First-principles data

Formula; Symmetry; System; Theory; Remark; Result; measured
Cu2O; Pn-3m; +2.25% uniaxial strain along [111]; LDA+U; -; calculated band gap 0.94 eV; unstrained Cu2O (Pn-3m): band gap = 2.1 eV (direct)
InAuNiSn; P3m1; +1.5% biaxial strain in the (11-20) plane; DFT-r2SCAN; -; "density of states within about 0.2 eV of the Fermi level 0.509 states/eV per atom; mean Fermi velocity 7.550 10⁵ m/s; Drude plasma energy (mean over directions) 6.919 eV; resistivity times mean free path, ρλ (mean over directions) 9.192 10⁻¹⁶ Ω m²; mean in-plane stress, positive in tension 1.784 GPa"; -
zirconium titanium selenide ZrTiSe6; Pm, monoclinic; -; r2SCAN+D3(BJ); -; mean distance from Se to its nearest neighbour 2.441 Å; -
Cs4Si2As3P; Cm, monoclinic; -; DFT-PBEsol; -; "longitudinal speed of sound in a polycrystal 2.640 km/s; transverse speed of sound in a polycrystal 1.394 km/s; elastic Debye temperature 143.2 K"; -
zirconium titanium sulfide ZrTi3S8; R-3m, rhombohedral; -; r2SCANh; doubtful: it includes the strain energy of another functional's geometry; energy of mixing from TiS2 and ZrS2 in the Fd-3m structure 10.16 meV/atom; -
Hf2TeSe3; Cm, monoclinic; -; PET-OMat-S (machine-learned potential); doubtful: it includes the strain energy of another functional's geometry; energy of mixing from HfSe2 and HfTe2 in the P-3m1 structure 2.895 meV/atom; -
Be2CdZnSe2S2; C2; -; DFT-PBEsol; -; "hole mass (harmonic mean over directions) 0.369 m_e; shear modulus (Hill average) 34.79 GPa; Young's modulus (Hill average) 90.23 GPa; Poisson's ratio (Hill average) 0.297; longitudinal speed of sound in a polycrystal 5.157 km/s"; -
white tin (Sn); -; -; DFT-PBEsol; -; volume 26.9 Å³ per atom; volume = 27.06 Å³/atom (298 K, diffraction)
mercury aluminum selenide HgAl2Se2; R-3m, rhombohedral; -; PET-OMAD-S (machine-learned potential); doubtful: it relaxed to a cell whose proportions differ from the given one's by over 8%; "elastic constant C44 4.90 GPa; Poisson's ratio (Hill average) 0.279"; -
tetragonal PbTiO3; P4mm, tetragonal; -; DFT-PBEsol; -; volume 12.5 Å³ per atom; volume = 12.68 Å³/atom (298 K, diffraction)
barium copper oxide BaCu3O4; Cmmm, orthorhombic; -; r2SCAN+rVV10; -; volume 14.6 Å³ per atom; volume = 14.97 Å³/atom (diffraction)
InGa4P2As3; I-4m2; -; DFT-HSE06; -; calculated band gap 1.51 eV; -
NaSnS2; R-3m; -; DFT-r2SCAN; -; "density 3.885 g/cm³; mean distance to the nearest neighbour 2.766 Å; lattice constant a 3.872 Å; lattice constant c 20.33 Å; mean distance from the Sn site to its 6 nearest neighbours 2.726 Å"; a = 3.69 Å
CsPbO6I; P312, trigonal; -; DFT-PBEsol; -; "elastic constant C33 40.80 GPa; elastic constant C44 10.88 GPa; Poisson's ratio (Hill average) 0.321; longitudinal speed of sound in a polycrystal 3.498 km/s; transverse speed of sound in a polycrystal 1.797 km/s; elastic Debye temperature 223.5 K"; -
intermetallic TaMo5; Cmmm, orthorhombic; at a pressure of 15 GPa; r2SCAN+D3(BJ)-ATM; -; density of states within about 0.2 eV of the Fermi level 0.457 states/eV per atom; -
calcium platinum boride CaPt3B; P-6m2, hexagonal; -; DFT-PBEsol; -; "density of states within about 0.2 eV of the Fermi level 0.147 states/eV per atom; shear modulus (Hill average) 64.45 GPa; Young's modulus (Hill average) 173.2 GPa; elastic constant C11 374.4 GPa; elastic constant C12 139.5 GPa; elastic constant C13 92.84 GPa"; -